WSSe, 2D sheet
functional: DFT (PBE)
remark: doubtful
electron work function: 4.75 eV

VSiC2 (P3m1, #156), magnetic moments reversed on every other (10-11) plane
functional: DFT (PBE)
mean atomic volume: 11.1 Å³ per atom

TaVN2 (P4/mmm, #123), under 2.5 GPa
functional: DFT (PBEsol)
mean atomic volume: 9.6 Å³ per atom

V2NbMoO8 (Cmmm, #65)
functional: DFT (PBE)
density of states within about 0.4 eV of the Fermi energy: 0.503 states/eV per atom
spin polarisation near the Fermi level: 58.14 %
highest spin moment of any atom: 1.408 μB

Ga2GeSiO7 (Cm, #8)
functional: PBEsol0
theoretical VBM–CBM gap: 4.97 eV

SnSi4C5 (I-4m2, #119)
functional: GFN1-xTB (tight binding)
theoretical VBM–CBM gap: 1.82 eV

L12 Fe3Pt (Pm-3m), -1% biaxial strain in the (001) plane
functional: DFT (PBE)
ρ_calc: 11.61 g cm⁻³
⟨dNN⟩: 2.613 Å
shortest bond length from Pt to its first coordination sphere: 2.613 Å
distance from platinum to the furthest atom in its first coordination sphere: 2.650 Å
out-of-plane strain ε⊥ for the (001) orientation: 1.772 %

BaB2S4 (Cc, #9)
functional: MACE-MPA-0 (machine-learned potential)
mean atomic volume: 22.4 Å³ per atom
observed: volume 20.99 Å³/atom (diffraction)

Mo2SSe3 (Imm2, #44), ε_biax = +2% in the (010) plane
functional: GFN1-xTB (tight binding)
remark: doubtful: it relaxed to a cell whose proportions differ from the given one's by over 8%
hole conductivity effective mass (directional harmonic mean): 1.284 m_e
E_strain: 7.579 meV/atom
mean biaxial stress (tension positive): 3.013 GPa

In4P3Sb (Cm, #8)
functional: DFT (PBEsol)
mean atomic volume: 27.5 Å³ per atom

Li2NbBiO6 (R-3), +0.75% biaxial strain in the (0001) plane
functional: DFT (PBE)
min. optical phonon freq. at Γ (imag. as negative): 105.6 cm-1
average high-frequency dielectric constant: 7.029
direction-averaged n(0): 2.651

SrLaAlO4 (I4mm, #107)
functional: r2SCAN meta-GGA
unit-cell parameter a: 3.766 Å
length of lattice vector c: 12.51 Å
ρ_calc: 5.945 g cm⁻³
⟨dNN⟩: 2.088 Å
observed: SrLaAlO4 (tetragonal, I4/mmm): density 5.93 g/cm³